{"compound": "Mn3ReN4", "space_group": "Cmcm", "method": "r2SCAN meta-GGA", "largest local moment [Bohr magnetons]": 3.37, "saturation magnetic polarisation Js [T]": 0.00, "absolute spin polarisation at the Fermi level [%]": 0.0, "energy advantage of parallel spin alignment over the best alternative arrangement [meV per magnetic atom]": -293}
{"compound": "orthorhombic Cs₂CuBr₄ (cesium tetrabromocuprate(II))", "space_group": "Pnma", "method": "r2SCAN meta-GGA", "largest local moment [Bohr magnetons]": 0.51, "saturation magnetic polarisation Js [T]": 0.00, "energy advantage of parallel spin alignment over the best alternative arrangement [meV per magnetic atom]": -2}
{"compound": "scacchite (manganese dichloride)", "space_group": "R3̄m", "method": "r2SCAN+U", "remark": "the magnetic order is undecided", "largest local moment [Bohr magnetons]": 4.52, "saturation magnetic polarisation Js [T]": 0.80, "energy advantage of parallel spin alignment over the best alternative arrangement [meV per magnetic atom]": 0.0}
{"compound": "GdMgAlTiO6", "space_group": "Pc", "method": "r2SCAN+U", "remark": "the magnetic order is undecided", "largest local moment [Bohr magnetons]": 6.84, "saturation magnetic polarisation Js [T]": 0.80, "energy advantage of parallel spin alignment over the best alternative arrangement [meV per magnetic atom]": 0.0}
{"compound": "tetragonal LiYbF₄ (lithium ytterbium tetrafluoride)", "space_group": "I4₁/a", "method": "r2SCAN meta-GGA", "remark": "the magnetic order is undecided", "largest local moment [Bohr magnetons]": 0.97, "saturation magnetic polarisation Js [T]": 0.17, "energy advantage of parallel spin alignment over the best alternative arrangement [meV per magnetic atom]": 0.0, "experiment": "ordered moment = 1.9 μB (for Yb, 0.05 K, neutron powder diffraction)"}
{"compound": "ZnMnO2", "space_group": "I-42d", "method": "DFT-LDA", "largest local moment [Bohr magnetons]": 3.51, "saturation magnetic polarisation Js [T]": 0.00, "absolute spin polarisation at the Fermi level [%]": 0.0, "energy advantage of parallel spin alignment over the best alternative arrangement [meV per magnetic atom]": -334}
{"compound": "monoclinic Mn₃NbB₄", "space_group": "Pm", "method": "r2SCAN meta-GGA", "largest local moment [Bohr magnetons]": 2.67, "saturation magnetic polarisation Js [T]": 1.13, "absolute spin polarisation at the Fermi level [%]": 3, "energy advantage of parallel spin alignment over the best alternative arrangement [meV per magnetic atom]": 29.9}
{"compound": "triclinic Fe₂Co₂Cs₅O₉", "space_group": "P1", "method": "r2SCAN+rVV10", "remark": "the magnetic order is undecided", "largest local moment [Bohr magnetons]": 3.34, "saturation magnetic polarisation Js [T]": 0.03, "absolute spin polarisation at the Fermi level [%]": 100, "energy advantage of parallel spin alignment over the best alternative arrangement [meV per magnetic atom]": -446}
{"compound": "orthorhombic EuSiO₃ (europium(II) metasilicate)", "space_group": "Cmc2₁", "method": "r2SCAN meta-GGA", "remark": "the magnetic order is undecided", "largest local moment [Bohr magnetons]": 6.78, "saturation magnetic polarisation Js [T]": 1.13, "absolute spin polarisation at the Fermi level [%]": 100, "energy advantage of parallel spin alignment over the best alternative arrangement [meV per magnetic atom]": 3}
{"compound": "trigonal Al₂Co₃Fe", "space_group": "P3̄m1", "method": "r2SCAN meta-GGA", "largest local moment [Bohr magnetons]": 2.90, "saturation magnetic polarisation Js [T]": 0.88, "absolute spin polarisation at the Fermi level [%]": 28, "energy advantage of parallel spin alignment over the best alternative arrangement [meV per magnetic atom]": 59}
{"compound": "NaFeAs", "space_group": "P4/nmm", "method": "r2SCAN+rVV10", "largest local moment [Bohr magnetons]": 2.94, "saturation magnetic polarisation Js [T]": 0.00, "energy advantage of parallel spin alignment over the best alternative arrangement [meV per magnetic atom]": -261, "experiment": "ordered moment = 0.17 μB (for Fe)"}
{"compound": "rhombohedral ULaO₄", "space_group": "R3̄m", "method": "DFT (PBE)", "largest local moment [Bohr magnetons]": 0.88, "saturation magnetic polarisation Js [T]": 0.14, "absolute spin polarisation at the Fermi level [%]": 100, "energy advantage of parallel spin alignment over the best alternative arrangement [meV per magnetic atom]": 0.0}
{"compound": "monoclinic Sr₂GeTcO₆", "space_group": "P2₁/c", "method": "r2SCAN meta-GGA", "largest local moment [Bohr magnetons]": 1.46, "saturation magnetic polarisation Js [T]": 0.00, "energy advantage of parallel spin alignment over the best alternative arrangement [meV per magnetic atom]": -285}
{"compound": "cubic AuFeCs₂F₆", "space_group": "Fm3̄m", "method": "r2SCAN+U", "largest local moment [Bohr magnetons]": 4.05, "saturation magnetic polarisation Js [T]": 0.00, "energy advantage of parallel spin alignment over the best alternative arrangement [meV per magnetic atom]": -15}
{"compound": "cubic AlCoTi₂", "space_group": "Fm3̄m", "method": "DFT (PBE)", "largest local moment [Bohr magnetons]": 1.51, "saturation magnetic polarisation Js [T]": 0.00, "absolute spin polarisation at the Fermi level [%]": 0.0, "energy advantage of parallel spin alignment over the best alternative arrangement [meV per magnetic atom]": -32}
{"compound": "hexagonal ReZrBa₂O₆", "space_group": "P6̄m2", "method": "r2SCAN meta-GGA", "largest local moment [Bohr magnetons]": 1.05, "saturation magnetic polarisation Js [T]": 0.00, "energy advantage of parallel spin alignment over the best alternative arrangement [meV per magnetic atom]": -25}